PBEsol gives MnB2 in #191 (under biaxial strain of +2.25% in the (0001) plane, other dimensions fixed) a near-Fermi-level density of states (DOS, window half-width ≈ 0.4 eV) of 0.257 states/eV per atom, a largest local magnetic moment (spin contribution) of 2.249 μ_B and a mean in-plane normal stress in the tension-positive convention of 15.31 GPa. Measurements on unstrained MnB2 (P6/mmm) find an ordered moment of 2.6 μB (powder, for Mn, neutron diffraction). LAK gives Ir8Nb3Ti in #115 a near-Fermi-level density of states (DOS, window half-width ≈ 0.4 eV) of 1.159 states/eV per atom.